Computed values

## Ba3ZrSn2O9 in P4/mmm, +0.5% uniaxial strain parallel to [001]
HSE06@PBE results
calculated VBM–CBM gap: 3.06 eV

## CeMg in Pm-3m, +1.6% uniaxial strain along [001]
GGA-PBEsol results
calculated VBM–CBM gap: 0.00 eV
lab value: unstrained CeMg (CsCl type, Pm-3m): band gap 0 eV (a metal, no gap)

## Rh2O3(II)-type Ga2O3
HSE06@PBE results
calculated VBM–CBM gap: 4.14 eV
lab value: Ga2O3 (monoclinic, C2/m): band gap 4.9 eV

## WS2 in P63/mmc, ε_biax = -0.5% in the (0001) plane
PBE+D3(BJ) results
calculated VBM–CBM gap: 0.90 eV
lab value: unstrained WS2 (P63/mmc): band gap 1.32 eV (indirect, bulk)

## Mg3ZnO4 in R-3m
r2SCAN+rVV10 results
calculated VBM–CBM gap: 4.14 eV

## SnWO5 in Pmn21, 3 GPa
PBE0@PBE results
calculated VBM–CBM gap: 3.23 eV

## rock salt MgSe
HSE06+D3(BJ) results
calculated VBM–CBM gap: 2.63 eV
lab value: MgSe (zincblende, F-43m): band gap 4.0 eV

## LaTaO4 in Pmn21, with the lattice vectors of LuTaO4
GGA-PBE results
calculated VBM–CBM gap: 3.98 eV

## Ga2AlAs2Sb in Imm2, +0.75% uniaxial strain parallel to [100]
PBE0@PBE results
calculated VBM–CBM gap: 1.69 eV

## Ag2La2Si3O10 in I4/mmm, with the lattice vectors of Na2La2Si3O10
PBE0 results
calculated VBM–CBM gap: 3.56 eV

## Al3B5N8 in Pmm2
HSE06@PBE results
calculated VBM–CBM gap: 4.27 eV

## LaMn2Ge2 in I4/mmm
GGA-PBEsol results
calculated VBM–CBM gap: 0.00 eV

## TaMoSeTe3, two-dimensional (2D) nanosheet, +2% in-plane uniaxial strain perpendicular to the shortest lattice vector
GGA-PBEsol results
calculated VBM–CBM gap: 0.00 eV

## HfRuN2 in P4/mmm
GGA-PBEsol results
calculated VBM–CBM gap: 0.00 eV

## BAlAsSb in R3m
HSE06@PBE results
calculated VBM–CBM gap: 1.26 eV

## Al2Te3 in R3
GW (G₀W₀@PBE) results
calculated VBM–CBM gap: 1.48 eV
lab value: Al2Te3 (phase not stated): band gap 2.5 eV

## α-Si3N4 in P31c
GFN1-xTB (tight binding) results
calculated VBM–CBM gap: 4.78 eV
lab value: optical gap 5.6 eV (powder, diffuse reflectance edge)

## 2H-WTe2 in P63/mmc
GGA-PBE results
calculated VBM–CBM gap: 0.82 eV
lab value: WTe2 (1T', 6-layer polytype): band gap 0.06 eV (quantum spin Hall monolayer on bilayer graphene/6H-SiC, ARPES)

## MoAl2 in P4/mmm
GGA-PBEsol results
calculated VBM–CBM gap: 0.00 eV
lab value: MoAl2 (phase not stated): band gap 0 eV (metallic, no gap)

## Cs2SnI6 double perovskite, ε_biax = -1% in the (001) plane
PBEsol+D3(BJ) results
calculated VBM–CBM gap: 0.00 eV

## CoNi3Al4 in P4/mmm, +1.5% biaxial strain in the (001) plane
GGA-PBE results
calculated VBM–CBM gap: 0.00 eV

## Cu2InAlSe4 in I-4, +3% uniaxial strain parallel to [100]
GLLB-SC results
calculated VBM–CBM gap: 1.28 eV

## Ba2ZrHfO6 in P4/mmm, 8 GPa
r2SCANh results
calculated VBM–CBM gap: 4.89 eV

## GeHgTe2 in R-3m
GGA-PBEsol results
calculated VBM–CBM gap: 0.00 eV